- SrZnO2 (strontium zinc oxide) (space group #33): r²SCAN mean atomic volume 15.7 A^3/atom; vs measured: SrZnO2 (Pnma): volume = 13.90 Å³/atom (diffraction)
- Hf-Ru-Ga compound Hf2RuGa3 (space group #194): r²SCAN mean atomic volume 16.3 A^3/atom
- YZn2Si2 (yttrium zinc silicide) (space group #139): r²SCAN mean atomic volume 17.3 A^3/atom
- Lu2TlC (space group P63/mmc): r²SCAN mean atomic volume 21.0 A^3/atom
- Pd5As (space group C2/m): r²SCAN mean atomic volume 15.1 A^3/atom; vs measured: Pd5As (C2): volume = 14.81 Å³/atom (diffraction)
- Co2Ga5 (space group P63/mmc): r²SCAN mean atomic volume 13.7 A^3/atom
- NaH3Se2O6 (space group #7): r²SCAN mean atomic volume 12.5 A^3/atom
- Sc3PuB4O12 (space group #5): r²SCAN mean atomic volume 11.0 A^3/atom
- C15H12ClN3O5 (space group #4): r2SCAN+rVV10 mean atomic volume 9.8 A^3/atom
- K3Ag2NiCl9 (potassium silver nickel chloride) (space group #164): r2SCAN+U+rVV10 mean atomic volume 24.3 A^3/atom
- LiBaInSb2 (lithium barium indium antimonide) (space group #119): r2SCAN+rVV10 mean atomic volume 29.8 A^3/atom
- CsLiSnTe2 (cesium lithium tin telluride) (space group #12): r2SCAN+rVV10 mean atomic volume 39.1 A^3/atom